Calculated properties

At the HSE06 level, CsVCl6 (R-3m) shows a volume per atom of 32 Å3/atom. According to r2SCAN, NbCo4Al3 (I4/mmm) (+1% biaxial strain in the (001) plane) has an out-of-plane strain ε<sub>⊥</sub> for the (001) orientation of -0.789 %. According to PBEsol, SrMg<sub>4</sub>Ag<sub>5</sub> (P4/mmm) has a ρ<sub>calc</sub> of 6.127 g/cc, a mean nearest-neighbour (NN) spacing of 2.891 Å, a lattice constant a of 3.417 Å, a lattice parameter c of 16.81 Å and a ⟨d⟩ from the Mg site to its 14 NNs of 3.078 Å. At the PET-OMAD-S (machine-learned potential) level, LaAuGa6 (P4/mmm) (+1.5% biaxial strain in the (001) plane) shows a volume per atom of 20 Å3/atom. According to LDA, Y<sub>2</sub>Si<sub>2</sub>Se<sub>7</sub> (C2/m) has a volume per atom of 26 Å3/atom. At the PBEsol level, Sr<sub>3</sub>NiBi<sub>2</sub>O<sub>9</sub> (P-3m1) (remark: without LO-TO splitting) shows a highest phonon wavenumber at q = 0 (without LO–TO splitting) of 606 cm^-1. At the MS2 level, CdSe (Fm-3m) shows a near-Fermi-level density of states (DOS, window half-width ≈ 0.2 eV) of 0.234 states/eV per atom and an average Fermi velocity of 3.456 10⁵ m/s. At the r2SCAN-L level, Mn<sub>2</sub>SnGe (I4mm) (+2% biaxial strain in the (001) plane) shows a near-Fermi-level density of states (DOS, window half-width ≈ 0.2 eV) of 0.826 states/eV per atom, an average Fermi velocity of 1.255 10⁵ m/s, a total energy per atom referenced to zero strain of 7.444 meV atom⁻¹ and an average in-plane stress (σ<sub>xx</sub> + σ<sub>yy</sub>)/2 (tensile > 0) of 4.371 GPa. According to PBEsol, CaAsO<sub>3</sub> (R-3) has a lowest zone-center optical phonon frequency (negative if imaginary) of 35.87 cm^-1, a mean electronic dielectric constant ε<sub>∞</sub> of 6.336, an absorption edge at α = 10 μm⁻¹ of 2.001 eV, a R(589 nm) of 31.77 %, an index of refraction at 589 nm of 3.389 and an absorption index k at 589 nm of 0.776. At the N12 level, Co<sub>6</sub>CuAu (P2/m) shows a near-Fermi-level density of states (DOS, window half-width ≈ 0.2 eV) of 1.120 states/eV per atom, a spin polarisation of the electronic states near the Fermi level of -73.73 % and a maximum site-projected spin moment of 1.592 Bohr magnetons. According to PBEsol, Mg<sub>2</sub>Co<sub>2</sub>Ga<sub>3</sub> (C2/m) (-2% biaxial strain in the (001) plane) has a near-Fermi-level density of states (DOS, window half-width ≈ 0.2 eV) of 0.560 states/eV per atom, a total energy per atom referenced to zero strain of 5.223 meV atom⁻¹ and an average in-plane stress (σ<sub>xx</sub> + σ<sub>yy</sub>)/2 (tensile > 0) of -2.790 GPa. When AsS (P21/c) is measured, the volume is 25.00 Å³/atom (293 K, diffraction). According to rev-vdW-DF2, AsS (P63mc) has a volume per atom of 24 Å3/atom.